| crystal | symmetry | case | functional | remark | volume [Å³/atom] | expt. |
|---|---|---|---|---|---|---|
| AlB5P6 | Amm2 | - | GFN1-xTB (tight binding) | - | 17.6 | - |
| PI3 | P63 | - | PET-OMat-S+D3(BJ) (machine-learned potential) | - | 38.6 | - |
| ScTaO4 | C2/c | - | PET-OMAD-S (machine-learned potential) | - | 10.9 | - |
| In2GaAl4N7 | Imm2 | - | PET-OMAD-S (machine-learned potential) | - | 11.9 | - |
| CuTiN2 | P63/mmc | - | PET-OMat-S (machine-learned potential) | - | 9.8 | - |
| zinc blende TaC | - | - | revPBE | - | 14.2 | TaC (Fm-3m): volume = 11.04 Å³/atom (diffraction) |
| AuCu6 | R-3m | -0.5% axial strain in the [0001] direction | EAM (force field) | - | 12.8 | - |
| Ga6BSi2 | P-62m | - | DFT (PBE) | - | 16.5 | - |
| PrNi2Sb2 | I4/mmm | - | r²SCAN+rVV10 | not the ground state | 20.1 | - |
| In2PAs | P3m1 | - | GFN1-xTB (tight binding) | - | 27.3 | - |
| In3GaN2As2 | P-4m2 | -1% equibiaxial strain in (100) | MACE-MPA-0 (machine-learned potential) | - | 20.4 | - |
| V2RuCoSi2 | Pmn21 | - | DFT (PBE) | - | 12.9 | - |
| WPBr | P-6m2 | - | PBE+D3(BJ) | - | 17.8 | - |
| Li2NbBiO6 | R3 | R3 ordering, 70% unlike pairs | DFT (PBEsol) | - | 11.8 | - |
| BaMnPbBi | Imm2 | +1.2% uniaxial strain along [001] | PET-OMat-S (machine-learned potential) | doubtful: it relaxed to a cell whose proportions differ from the given one's by over 8% | 33.5 | - |
| rock salt GaP | Fm-3m | - | GFN1-xTB (tight binding) | - | 18.6 | GaP (F-43m): volume = 20.24 Å³/atom (diffraction) |
| CuGaAsBr | I212121 | - | DFT (PBE) | - | 24.9 | - |
| Ba4SrO5 | I4/mmm | - | SevenNet-0 (machine-learned potential) | - | 21.3 | - |
| Sr5V3Fe2O15 | P-3m1 | - | PBE+U | - | 12.4 | - |
| WMoO6 | P4mm | +1% equibiaxial strain in (001) | PET-OMAD-S (machine-learned potential) | - | 14.1 | - |
| Ti2SiPb | P-6m2 | -1.5% equibiaxial strain in (0001) | PET-OMat-S (machine-learned potential) | - | 19.7 | - |
| Hf4N3 | I4/mmm | +1% biaxial strain in the (001) plane | SevenNet-l3i5 (machine-learned potential) | - | 13.5 | - |
| Al2SeS | P-6m2 | - | DFT-LDA | - | 22.3 | - |
| sphalerite-type CdTe | - | - | LAK | - | 37.5 | volume = 34.01 Å³/atom (diffraction) |